At the r2SCAN meta-GGA level, Cd₃LiCsS₄ [R3m] shows a volume of 26 Å³ per atom.
According to r2SCANh, CuLiO [I4/mmm] has a volume of 11 Å³ per atom. Experimentally, CuLiO (I4/mmm) has a volume of 11.50 Å³/atom (diffraction).
According to r2SCAN+rVV10, CrI₂ [Immm] has a largest atomic moment of 3.68 μB, a magnetisation of 0.00 T and a lead of parallel spins over the best other order of -6 meV per magnetic atom. Measurements on CrI2 (Cmc21) find an ordered moment of 2.95 μB (for Cr, 8 K, time-of-flight neutron powder diffraction).
At the r2SCAN+D4 level, Cu₃Te₂O₆F₂ [C2/m] shows a net magnetic moment of 0.1 μB per atom.
According to HSE06 hybrid DFT, NaOCN [R3m] has a calculated least direct gap of 6.14 eV.
At the r2SCAN meta-GGA level, Mg₄CaO₅ [R-3m] shows a net magnetic moment of 0.0 μB per atom.
According to r2SCAN meta-GGA, CrV3Se4 [P2/m] has a volume of 19 Å³ per atom.
At the HSE06 hybrid DFT level, BeB₂O₄ [R-3] shows a net magnetic moment of 0.0 μB per atom.
According to r2SCAN+rVV10, NiPtZn2 [Pbcm] (no spin) has a formation energy of -0.3 eV per atom.
According to DFT (PBE), PbLiBO₃ [P3] has a net magnetic moment of 0.0 μB per atom.
According to r2SCAN meta-GGA, SrCeN2 [R-3m] has a formation energy of -1.4 eV per atom.
According to r2SCAN meta-GGA, Ni₂Sr [P6₃/mmc] has a formation energy of 0.1 eV per atom.